r2SCAN+SOC run on orthorhombic Cd2HgZnSTe3 (Amm2) finished: atomic volume = 30.9 Å3/atom
SevenNet-0 (machine-learned potential) run on AlPbP (R3m) finished: atomic volume = 26.0 Å3/atom
LDA run on tetragonal intermetallic PtNiCuAl3 (P4mm) finished: atomic volume = 12.6 Å3/atom
r2SCAN+rVV10 run on trigonal aluminum tin telluride AlSnTe3 (P-31m) finished: atomic volume = 32.3 Å3/atom
HSE06 run on monoclinic lutetium zirconium germanide LuZrGe4 (Pm) finished: atomic volume = 19.1 Å3/atom
r2SCAN run on trigonal silver tin gallium fluoride AgSnGaF6 (P3), +3% biaxial strain in the (0001) plane finished: atomic volume = 14.2 Å3/atom
r2SCAN run on stannite-type CuZn2GaS4 finished: atomic volume = 19.1 Å3/atom; vs lab value: volume 19.03 Å³/atom (299 K, diffraction)
r2SCAN run on rhombohedral cadmium mercury zinc sulfide CdHg2Zn2S5 (R3m) finished: atomic volume = 23.2 Å3/atom
optB88-vdW run on rhombohedral intermetallic YTa3Al8 (R3m) finished: atomic volume = 17.1 Å3/atom
r2SCAN run on tetragonal Zr2N2O (I4/mmm) finished: atomic volume = 17.8 Å3/atom
r2SCAN+D3(BJ)-ATM run on rhombohedral Hg2Mg3S3Te2 (R3m) finished: atomic volume = 27.4 Å3/atom
HSE06 run on hexagonal tantalum tungsten nitride Ta2W3N5 (P-6m2) finished: atomic volume = 10.3 Å3/atom
PBEsol run on orthorhombic yttrium scandium boride YScB4 (Immm) finished: atomic volume = 10.9 Å3/atom
PBEsol run on trigonal magnesium cadmium telluride MgCd2Te3 (P3m1) finished: atomic volume = 33.9 Å3/atom
SOGGA run on MgW2Si2 (P4/mbm) finished: atomic volume = 14.4 Å3/atom
MS-B86bl run on trigonal yttrium zirconium nitride Y2ZrN3 (P-3m1), at 8 GPa finished: atomic volume = 13.2 Å3/atom